r2SCAN meta-GGA predicts that CaCrF4 (space group I4/mcm) (in the ferromagnetic phase) (remark: doubtful: it includes the strain energy of another functional's geometry) has a formation energy from the elements of -3.50 eV per atom.

r2SCAN meta-GGA gives NbVO4 (space group Cmmm) (+1.5% uniaxial strain along [001]) a longest Nb bond length in the first coordination shell of 2.009 angstrom and a mean transverse normal strain of 0.192 %.

MS2 predicts that LiRuIn2 (space group Fm-3m) has a near-Fermi-level density of states (DOS, window half-width ≈ 0.2 eV) of 0.494 states/eV per atom and a Fermi-surface average of v_F of 6.478 10⁵ m/s.

GGA-PBEsol gives MoFeAl6 (space group C2/m) a theoretical band gap of 0.00 eV.

r2SCAN+rVV10 predicts that α-Ga2O3 (-1.5% axial strain in the [1-100] direction) has a theoretical min. direct gap of 3.677 eV. In experiments on unstrained Ga2O3 (α (corundum), R-3c), the smallest direct gap is 5.3 eV.

GGA-PBEsol predicts that antifluorite Rb2S (space group Fm-3m) (-2% biaxial strain in the (001) plane) (remark: without LO-TO splitting) has a highest-frequency Γ mode without LO–TO splitting of 165 cm-1.

GGA-PBEsol gives TlGeN2 (space group P63/mmc) (at 3 GPa) a near-Fermi-level density of states (DOS, window half-width ≈ 0.2 eV) of 0.335 states/eV per atom.

DFT-LDA predicts that PbBr2 (space group P4_2/mnm) has a hole effective mass (harmonic mean over directions) of 1.134 mₑ.

GGA-PBEsol predicts that Ru2PtCuAl2 (space group P-4m2) has a net spin moment of 0.19 μB/atom.

RPBE gives In2GaN3 (space group Cm) a relative energy E_rel (reference: Imm2 ordering) of 14.41 meV per atom.

GGA-PBE gives SiGe (space group Pmna) (shear strain of +1.5% between the [100] and [010] directions) (remark: without LO-TO splitting) a highest-frequency Γ mode without LO–TO splitting of 477 cm-1. In the lab, Si0.5Ge0.5 (diamond-type random alloy, Fd-3m) shows a highest zone-centre phonon of 490 cm⁻¹ (film, 300 K, Raman scattering).

r2SCAN meta-GGA gives MgZn2O3 (space group P3m1) (P3m1 ordering, 17% unlike pairs) a mean atomic volume of 11.8 A^3/atom.

PBE0 gives MgCdTe2 (space group I-42d) (+1% axial strain in the [001] direction) a theoretical min. direct gap of 3.019 eV.

SevenNet-0 (machine-learned potential) gives pyrochlore Y2Hf2O7 (space group Fd-3m) (P = 16 GPa) (remark: without LO-TO splitting) a highest-frequency Γ mode without LO–TO splitting of 844 cm-1.

GGA-PBEsol gives B27 YCu a density ρ of 6.108 g cm⁻³, a mean nearest-neighbor separation of 2.712 angstrom, a unit cell dimension a of 7.060 angstrom, a length of lattice vector b of 4.418 angstrom, a c of 5.315 angstrom and an average of the 2 shortest interatomic distances from the Cu site of 2.612 angstrom. In experiments on YCu (Pnma), a = 7.094 Å (neutron diffraction, on the paper's own axes).

GGA-PBEsol gives Li4H4SeSO10 (space group P1) (-0.5% axial strain in the [100] direction) a unit cell dimension a of 4.829 angstrom, a length of lattice vector b of 5.546 angstrom, a c of 8.322 angstrom, a density ρ of 2.357 g cm⁻³, a mean nearest-neighbor separation of 1.470 angstrom and a shortest Li–neighbor distance in the first coordination shell of 1.916 angstrom.

DFT-LDA predicts that Ge2SSe (space group Pmn2_1) (-0.5% equibiaxial strain in (010)) has an average electron effective mass of 0.28 mₑ.

MACE-MPA-0 (machine-learned potential) predicts that pyrochlore Y2Pt2O7 has a mean atomic volume of 12.3 A^3/atom.

r2SCAN meta-GGA gives TaNb2AsO10 (space group Pm) (in the unit cell of TaNb2VO10) a theoretical min. direct gap of 2.799 eV.

AM05 gives PbRuS4 (space group Cmmm) a near-Fermi-level density of states (DOS, window half-width ≈ 0.4 eV) of 0.999 states/eV per atom and a maximum spin magnetic moment on a single atom of 0.000 μB.

GGA-PBE predicts that NaBaTiBiO6 (space group F-43m) has a Poisson's ratio (Voigt–Reuss–Hill average) of 0.288, an isotropic aggregate V_P of 5.964 km s⁻¹, a polycrystalline transverse sound velocity of 3.253 km s⁻¹ and a Debye characteristic temperature from elastic data of 451.7 K.

GGA-PBEsol predicts that La2I3Br3 (space group P-6) (remark: without LO-TO splitting) has a highest-frequency Γ mode without LO–TO splitting of 145 cm-1.

LAK predicts that Sn3Si5 (space group Pm) has a hole effective mass (harmonic mean over directions) of 0.169 mₑ.

GGA-PBEsol predicts that orthorhombic CaCl2 (space group Pnnm) (remark: without LO-TO splitting) has a highest-frequency Γ mode without LO–TO splitting of 246 cm-1.

GGA-PBEsol gives a freestanding sheet of TaSeS a near-Fermi-level density of states (DOS, window half-width ≈ 0.2 eV) of 0.788 states/eV per atom.

EAM (force field) gives TaW (space group Pm-3m) an isotropic aggregate V_P of 4.590 km s⁻¹, a polycrystalline transverse sound velocity of 2.390 km s⁻¹ and a Debye characteristic temperature from elastic data of 311.1 K.

GGA-PBE gives baddeleyite (ZrO2) (ε_biax = +1.5% in the (001) plane, all other strains zero) an energy difference ΔE with respect to the unstrained lattice of 7.316 meV per atom and a ⟨σ_∥⟩ (tension positive) of 6.672 GPa.

GGA-PBEsol predicts that Si2GeO6 (space group C2) (+0.8% equibiaxial strain in (001)) has an energy difference ΔE with respect to the unstrained lattice of 0.217 meV per atom and a ⟨σ_∥⟩ (tension positive) of 0.595 GPa.

PET-OMat-S (machine-learned potential) predicts that Cd2Zn2TeSe3 (space group Fmm2) (remark: without LO-TO splitting) has a highest-frequency Γ mode without LO–TO splitting of 187 cm-1.

GGA-PBEsol gives In2Ga2Al3P7 (space group I-4m2) a unit cell dimension a of 3.940 angstrom, a c of 39.04 angstrom, a density ρ of 3.653 g cm⁻³, a mean nearest-neighbor separation of 2.393 angstrom, a shortest P–neighbor distance in the first coordination shell of 2.370 angstrom and a longest P bond length in the first coordination shell of 2.516 angstrom.

PET-MAD-S 1.6 (machine-learned potential) predicts that Sn5Ge2Si5 (space group Pmm2) has a compression modulus of 60 GPa.

GGA-PBEsol predicts that BiAlO3 (space group I4/mcm) has a mean atomic volume of 10.6 A^3/atom.